Calculations on an arsenic dopant on a germanium site (site 4 of 4) in GeSi2 (Cm) (1 out of 12) with GGA-PBE yield a lattice parameter a of 14.58 Å, a cell parameter along the b axis of 3.918 Å, a c-axis length of 9.389 Å, an average nearest-neighbor distance at the 4-coordinate dopant site of 2.460 Å and a ΔV_atom/V_atom of 0.077 %.
With r²SCAN, we obtain for Ta6NbC7 (Immm) a lattice parameter a of 3.154 Å, a cell parameter along the b axis of 4.469 Å and a c-axis length of 22.10 Å.
Calculations on In substituting for Sn (site 1 of 3) in NiAuSn6Bi2 (C2) (16.7% In) with GGA-PBEsol yield a lattice parameter a of 6.496 Å, a cell parameter along the b axis of 11.67 Å, a c-axis length of 6.464 Å, an average nearest-neighbor distance at the 7-coordinate dopant site of 3.038 Å and a ΔV_atom/V_atom of -0.555 %.
Calculations on a copper dopant on a cobalt site (next to 8 Co and 4 Ta) in TaNbCo6 (P4/mmm) (Cu doping level: 16.7%) with GGA-PBE yield a lattice parameter a of 3.714 Å, a c-axis length of 7.077 Å, an average nearest-neighbor distance at the 12-coordinate dopant site of 2.584 Å and a ΔV_atom/V_atom of 1.865 %.
With PBE+D3(BJ), we obtain for TiSnF8 (Cmmm) a lattice parameter a of 5.691 Å, a cell parameter along the b axis of 8.124 Å, a c-axis length of 5.705 Å, a crystallographic density Dx of 4.012 g/cc, a ⟨dNN⟩ of 1.892 Å and a mean layer spacing of 4.062 Å.
Calculations on HfZrS4 (P2_1/m) with PBE+D3(BJ) yield a lattice parameter a of 5.735 Å, a cell parameter along the b axis of 3.618 Å, a c-axis length of 12.52 Å, a crystallographic density Dx of 5.087 g/cc, a ⟨dNN⟩ of 2.542 Å and a ∠(a, c) of the conventional cell of 90.02 °.
In the lab, MgCuAs (P4/nmm) shows a = 3.95, c = 6.22 Å (Cu2Sb type). With GGA-PBEsol, we obtain for MgCuAs (P4/nmm) a lattice parameter a of 3.953 Å and a c-axis length of 6.245 Å.
As measured, Sc3SnC (Pm-3m) has a = 4.516 Å (cubic antiperovskite). Calculations on antiperovskite Sc3SnC with GGA-PBEsol yield a lattice parameter a of 4.484 Å.
With GGA-PBEsol, we obtain for Mg3ZnO4 (Cmmm) a lattice parameter a of 5.970 Å, a cell parameter along the b axis of 8.450 Å and a c-axis length of 2.992 Å.
With GGA-PBE, we obtain for ZnGeNAs (P3m1) a lattice parameter a of 3.632 Å and a c-axis length of 6.155 Å.
In the lab, Zr2CS (P63/mmc) shows a = 3.4, c = 12.13 Å (MAX phase). Calculations on Zr2CS MAX phase (P63/mmc) with r²SCAN yield a lattice parameter a of 3.429 Å and a c-axis length of 12.20 Å.
With LDA, we obtain for a copper dopant on a nickel site (site 2 of 2) in CoNi3Si8 (Pmmm) (1 out of 6) a lattice parameter a of 3.803 Å, a cell parameter along the b axis of 5.343 Å, a c-axis length of 7.563 Å, an average nearest-neighbor distance at the 8-coordinate dopant site of 2.364 Å and a ΔV_atom/V_atom of 1.710 %.
Calculations on a carbon dopant on a nitrogen site (next to 4 Al) in InAlN2 (P3m1) (C doping level: 6.25%) with GGA-PBE yield a lattice parameter a of 3.364 Å, a c-axis length of 10.94 Å, an average nearest-neighbor distance at the 4-coordinate dopant site of 2.025 Å and a ΔV_atom/V_atom of 1.019 %.
Calculations on Zr2CN (R-3m) with GGA-PBEsol yield a lattice parameter a of 3.263 Å and a c-axis length of 16.00 Å.
Calculations on Mg5ZnO6 (C2/m) with r²SCAN yield a lattice parameter a of 15.46 Å, a cell parameter along the b axis of 2.977 Å and a c-axis length of 5.154 Å.
When HAlO2 (Pmn21) is measured, a = 2.83 Å (single crystal, 295 K, single-crystal X-ray diffraction, on the paper's own axes). With GGA-PBEsol, we obtain for HAlO2 (Pmn2_1) a lattice parameter a of 2.841 Å, a cell parameter along the b axis of 4.186 Å and a c-axis length of 4.703 Å.
With GGA-PBEsol, we obtain for FeNi3B4 (Pm) a lattice parameter a of 3.905 Å, a cell parameter along the b axis of 2.965 Å and a c-axis length of 5.661 Å.
With GGA-PBEsol, we obtain for CoZnTe2 (P-3m1) a lattice parameter a of 4.188 Å, a c-axis length of 5.153 Å, a crystallographic density Dx of 8.051 g/cc, a ⟨dNN⟩ of 2.618 Å and a closest atom–atom distance of 2.576 Å.
Calculations on AuPb4 (Ccce) with GGA-PBEsol yield a lattice parameter a of 6.902 Å, a cell parameter along the b axis of 12.07 Å, a c-axis length of 6.775 Å, a crystallographic density Dx of 12.07 g/cc, a ⟨dNN⟩ of 2.936 Å and an average distance from Au to its 8 nearest neighbors of 2.967 Å.
Calculations on SnGeSe2 (P2_1/m) with rev-vdW-DF2 yield a lattice parameter a of 4.422 Å, a cell parameter along the b axis of 4.050 Å, a c-axis length of 11.42 Å, a crystallographic density Dx of 5.670 g/cc, a ⟨dNN⟩ of 2.652 Å and a ∠(a, c) of the conventional cell of 90.73 °.
In the lab, Y2Pd2Pb (P4/mbm) shows a = 7.726, c = 3.678 Å (diffraction). Calculations on Y2Pd2Pb (P4/mbm) with r²SCAN yield a lattice parameter a of 7.785 Å, a c-axis length of 3.714 Å, a crystallographic density Dx of 8.822 g/cc, a ⟨dNN⟩ of 2.872 Å and a closest atom–atom distance of 2.746 Å.
Calculations on a cadmium dopant on an aluminum site (site 1 of 2) in Ni3Ag3Al2 (Pmm2) (Cd doping level: 25%) with GGA-PBE yield a lattice parameter a of 4.431 Å, a cell parameter along the b axis of 5.536 Å, a c-axis length of 4.762 Å, an average nearest-neighbor distance at the 12-coordinate dopant site of 2.756 Å and a ΔV_atom/V_atom of 2.855 %.
Calculations on MgZn3O4 (P3m1) with GGA-PBE yield a lattice parameter a of 3.293 Å and a c-axis length of 10.52 Å.
Calculations on a sulfur dopant on a boron site (site 2 of 3) in MoB2 (P6_3/mmc) (1 out of 32) with GGA-PBE yield a lattice parameter a of 3.037 Å, a c-axis length of 14.07 Å, an average nearest-neighbor distance at the 3-coordinate dopant site of 1.873 Å and a ΔV_atom/V_atom of 1.791 %.